DFT results

BaPt2O4 in P-1 was studied in DFT (r2SCAN), where its largest local moment equals 0.23 Bohr magnetons, its magnetic polarization J equals 0.01 T, its magnitude of the spin polarisation of the Fermi-level density of states equals 24 % and its energy of the lowest non-ferromagnetic order relative to the ferromagnetic state equals -7 meV per magnetic atom.

As measured, Na2Ge2Se5 (Pna21) has a volume of 26.54 Å³/atom (293 K, diffraction). Within r²SCAN+rVV10, Na₂Ge₂Se₅ in Pna2₁ is found to have a cell volume per atom of 26.3 Å3/atom.

Within hybrid DFT (HSE06), SrMgTaN3 in Cmcm is found to have a calculated smallest valence-to-conduction band separation at the same k-point of 2.39 eV.

Within DFT (r2SCAN), LiMg₂Ni₃ in P6₃/mmc is found to have a modulus of rigidity of 44 GPa and a tensile modulus of 116 GPa.

Within DFT (r2SCAN), Sr₂Si₃O₈ in P2₁/c is found to have a ρ_calc of 3.50 g/cc, an energy relative to the most stable decomposition products of 19 meV per atom and an E_coh per atom of 6.30 eV per atom.

Within r²SCAN+rVV10, tetragonal silicon disulfide in I4̄2d is found to have a modulus of rigidity of 23 GPa and a tensile modulus of 56 GPa.

Within hybrid DFT (HSE06), wurtzite-derived magnesium germanium nitride is found to have a cell volume per atom of 11.7 Å3/atom.

Hf2Ta2GaC3 in P63/mmc was studied in DFT (r2SCAN), where its cell volume per atom equals 13.4 Å3/atom.